[MACE-MPA-0 (machine-learned potential)] Cu2In [Fd-3m]: volume = 15 Å³/atom
[r2SCAN+D3(BJ)] TiSnS4 [P-3m1], +2.25% biaxial strain in the (0001) plane: volume = 22 Å³/atom
[DFT (PBEsol)] SrSnHgO2Cl2 [Cm]: volume = 21 Å³/atom
[r2SCAN meta-GGA] wurtzite BN, -1.2% uniaxial strain along [1-100]: volume = 6 Å³/atom; vs measured: unstrained BN (F-43m): volume 5.91 Å³/atom (diffraction)
[HSE06 hybrid DFT] CsRbLi2SnSe4 [P2]: volume = 32 Å³/atom
[optPBE-vdW] Mn5Ge [P-3m1] (remark: doubtful): volume = 12 Å³/atom
[r2SCAN+D3(BJ)-ATM] Sr2GeO4 [P21/m], at 6 GPa: volume = 14 Å³/atom
[r2SCAN meta-GGA] Mg2HgZn2Se5 [I-4m2], at 0.5 GPa: volume = 25 Å³/atom